{"formula": "tetragonal Ge1 Li2 Ra1 Se4", "sg": "I-42m, #121", "case": "-0.8% biaxial strain parallel to (001)", "xc": "HSE06", "remark": "without LO-TO splitting", "top optical phonon [cm⁻¹]": 300}
{"formula": "W2Cu3Zn", "sg": "P4/mmm", "xc": "PBEsol", "remark": "without LO-TO splitting", "top optical phonon [cm⁻¹]": 239}
{"formula": "Sr2MnO2Cl2", "sg": "I4/mmm", "case": "-0.8% uniaxial strain along [001]", "xc": "PBEsol", "remark": "without LO-TO splitting", "top optical phonon [cm⁻¹]": 508}
{"formula": "orthorhombic O8 Pb1 Si2 Sn1", "sg": "Cmm2, #35", "xc": "HSE06", "remark": "without LO-TO splitting", "top optical phonon [cm⁻¹]": 858}
{"formula": "cubic Ba2 Mg1 Sr1", "sg": "F-43m, #216", "xc": "HSE06", "remark": "without LO-TO splitting", "top optical phonon [cm⁻¹]": 105}
{"formula": "B2 cobalt aluminide", "sg": "Pm-3m, #221", "case": "+3% shear deformation between [001] and [110]", "xc": "PET-OMat-S (machine-learned potential)", "remark": "without LO-TO splitting", "top optical phonon [cm⁻¹]": 348}
{"formula": "Cu4SnTe4", "sg": "I-42m", "xc": "r2SCAN", "remark": "without LO-TO splitting", "top optical phonon [cm⁻¹]": 186}
{"formula": "trigonal Ge3 S4 Te2", "sg": "P3m1, #156", "case": "at the lattice parameters of Sn3S4Te2", "xc": "rVV10", "remark": "without LO-TO splitting", "top optical phonon [cm⁻¹]": 280}
{"formula": "monoclinic Mo1 O12 W3", "sg": "Pm, #6", "case": "(001) biaxial strain, ε_∥ = +1.6%, ε_⊥ = 0", "xc": "HSE06", "remark": "without LO-TO splitting", "top optical phonon [cm⁻¹]": 1044}
{"formula": "tetragonal Al1 In1 Ni2 Pt2 Ti2", "sg": "P-4m2, #115", "case": "uniaxial strain ∥ [001]: +0.5%", "xc": "r2SCAN", "remark": "without LO-TO splitting", "top optical phonon [cm⁻¹]": 328}
{"formula": "cubic Ir7 Ti1", "sg": "Fm-3m, #225", "xc": "PET-OMat-S (machine-learned potential)", "remark": "without LO-TO splitting", "top optical phonon [cm⁻¹]": 204}
{"formula": "Heusler TiFe2Sn", "sg": "Fm-3m", "xc": "PBEsol", "remark": "without LO-TO splitting", "top optical phonon [cm⁻¹]": 272}
{"formula": "monoclinic tin disulfide", "sg": "P2_1/c, #14", "measured": "SnS2 (P-3m1): highest zone-centre phonon 339 cm⁻¹ (single crystal, room-temperature far-infrared reflectivity)", "xc": "r2SCAN+D3(BJ)", "remark": "without LO-TO splitting", "top optical phonon [cm⁻¹]": 389}
{"formula": "Pd3CuSn2", "sg": "P4/mmm", "xc": "MACE-MPA-0 (machine-learned potential)", "remark": "without LO-TO splitting", "top optical phonon [cm⁻¹]": 160}
{"formula": "Sn3C", "sg": "R-3m", "xc": "PBEsol", "remark": "without LO-TO splitting", "top optical phonon [cm⁻¹]": 577}
{"formula": "monoclinic Bi1 In2 S2 Sb1", "sg": "Cm, #8", "case": "uniaxial strain ∥ [010]: -1%", "xc": "rVV10", "remark": "without LO-TO splitting", "top optical phonon [cm⁻¹]": 249}
{"formula": "W3Se2Te4", "sg": "P-6m2", "xc": "LDA", "remark": "without LO-TO splitting", "top optical phonon [cm⁻¹]": 295}
{"formula": "monoclinic Br1 Ca4 Cl1 H6", "sg": "C2/m, #12", "xc": "PBEsol", "remark": "without LO-TO splitting", "top optical phonon [cm⁻¹]": 1123}
{"formula": "orthorhombic Al1 Nb5", "sg": "Cmmm, #65", "case": "under 7.5 GPa pressure", "xc": "MACE-MPA-0 (machine-learned potential)", "remark": "without LO-TO splitting", "top optical phonon [cm⁻¹]": 310}
{"formula": "tetragonal Al1 B4 N5", "sg": "I-4m2, #119", "case": "under 10 GPa pressure", "xc": "PBEsol", "remark": "without LO-TO splitting", "top optical phonon [cm⁻¹]": 1220}
{"formula": "tetragonal As1 Li1 O4 Zn1", "sg": "I-4, #82", "case": "at the lattice parameters of LiZnPO4", "xc": "AM05", "remark": "without LO-TO splitting", "top optical phonon [cm⁻¹]": 776}
{"formula": "gamma-TiCu", "sg": "P4/nmm, #129", "case": "+4.5% shear deformation between [100] and [001]", "xc": "EAM (force field)", "remark": "without LO-TO splitting", "top optical phonon [cm⁻¹]": 281}
{"formula": "trigonal Br6 Cs1 Hg1 Y1", "sg": "P312, #149", "case": "under 3 GPa pressure", "xc": "PBEsol", "remark": "without LO-TO splitting", "top optical phonon [cm⁻¹]": 216}
{"formula": "pseudobrookite-type aluminum titanate", "xc": "r2SCAN", "remark": "without LO-TO splitting", "top optical phonon [cm⁻¹]": 896}